Calculated properties

[SevenNet-0 (machine-learned potential)] Ba2CaRuSe6 [I4/m], -2.4% biaxial strain in the (001) plane: E(ε) − E(0) = 10.70 meV atom⁻¹, average in-plane stress (σ_xx + σ_yy)/2 (tensile > 0) = -2.702 GPa
[PBEsol] CaB₂Se₄ [#66], fixed CaB₂S₄ cell: shear modulus (VRH average) = 44.53 GPa, aggregate Young's modulus Y (VRH) = 114.3 GPa, polycrystalline Poisson's ratio ν (Hill average) = 0.283, v_L (polycrystal) = 5.344 km s⁻¹, polycrystalline shear wave velocity = 2.940 km s⁻¹
[PBEsol] NaBaZnSb (sodium barium zinc antimonide) [#216]: shear modulus (VRH average) = 13.12 GPa, aggregate Young's modulus Y (VRH) = 34.03 GPa, elastic stiffness constant C11 = 45.38 GPa, elastic stiffness constant C12 = 19.13 GPa, elastic stiffness constant C44 = 13.12 GPa
[PBEsol] Co2NiGa3 [P4/mmm]: density of electronic states g(E) within roughly 0.2 eV on either side of the Fermi level = 0.537 states/eV per atom
[HSE06] WPdNi₂Ge₂ (tungsten palladium nickel germanide) [#99], strained +3.38% in shear between [110] and [001]: density of electronic states g(E) within roughly 0.2 eV on either side of the Fermi level = 0.444 states/eV per atom, E(ε) − E(0) = 2.923 meV atom⁻¹, stress in shear = 2.068 GPa
[LDA] cubic CsPbCl3 [Pm-3m], +3% uniaxial strain along [110]: calculated E_g^dir = 1.802 eV
[HSE06] U3O8 [P-31m], +1.8% shear strain between [1-100] and [11-20]: magnetic moment = 0.18 Bohr magnetons per atom
[PBEsol] L21 Zn₂AgAu: incompressibility = 129 GPa
[PET-MAD-S 1.6 (machine-learned potential)] Y₃AsS [#11]: shear modulus (VRH average) = 44.37 GPa, aggregate Young's modulus Y (VRH) = 109.2 GPa, polycrystalline Poisson's ratio ν (Hill average) = 0.231, v_L (polycrystal) = 5.070 km s⁻¹, polycrystalline shear wave velocity = 2.999 km s⁻¹, Debye temperature Θ_D from the average sound velocity = 337.6 K
[PET-MAD-S 1.6 (machine-learned potential)] Au-Cu compound AuCu₃ [#129] (remark: without LO-TO splitting): highest optical phonon frequency at Γ = 236 cm⁻¹
[LAK] paratellurite (tellurium dioxide), biaxially strained by +3% in the (001) plane, cell otherwise fixed: m_e* = 0.92 m_0
[PBEsol] Sc-Ag-Zn-Al compound Sc₄AgZn₂Al [#12], C2/m atomic arrangement: E_f = -0.38 eV atom⁻¹
[OFR2] TiTa₂Si₂C₅ [#156], at p = 15 GPa: volume per atom = 11.6 A^3/atom
[PBEsol] beta-mercury sulfide [#216]: volume per atom = 25.5 A^3/atom [measured: volume 25.05 Å³/atom (diffraction)]
[PBEsol] Al-Au-Sn compound Al₂Au₂Sn [#156]: E_f = -0.07 eV atom⁻¹
[r2SCAN] W₃SnS₇Te [#156] (remark: doubtful: the gap is so narrow that the bands may be crossed or inverted): calculated band gap = 0.05 eV